Computed values

formula  symmetry  case  functional  remark  largest spin moment on one atom [μB]  measured
Mn2BiSbO6  R3  ferromagnetic  DFT-PBE  -  3.739  -
FeLi2Na4O4  P4_2/nmc  -  PBE+U  -  3.710  -
Ni2Sc2Sr4O9  Fmmm  -  PBE+U  -  1.600  -
Fe5Co2Li5O12  C2  -  DFT-r2SCAN  -  4.110  -
Mn2Ca2N  P4/mmm  biaxially strained by -0.5% in the (001) plane  DFT-PBEsol  doubtful: differences from other cells or methods may come from unequal k-meshes, smearings or other settings  3.860  -
ZnGdCsSe3  Cmcm  -  PBE+U  -  6.870  -
NiCoBr4  -  isolated sheet  LDA+U  -  2.629  -
MnScNaO4  Imma  -  DFT-r2SCAN  -  2.950  -
CrAgP2Se6  -  isolated sheet, +1.2% in-plane uniaxial strain perpendicular to the shortest lattice vector  DFT-HSE06  -  3.130  -
MnCdSe2  C2/m  biaxially strained by +1% in the (010) plane  DFT-PBE  -  4.587  -
FeLiCO4  Pnma  -  PBE+U  -  4.290  -
NiCrAs  P-62m  -  DFT-PBE  -  2.800  ordered moment = 1.25 μB (powder, for Cr, neutron diffraction)
MnSe  I-4m2  biaxially strained by -2% in the (110) plane  DFT-HSE06  -  4.317  -
Cr2OSI2  Pmm2  -  SCAN  -  3.028  -
GaPt6Ni  P4/mmm  -  DFT-PBE  doubtful  0.595  -
FeBi2InO6  R3  -  DFT-PBE  -  4.126  -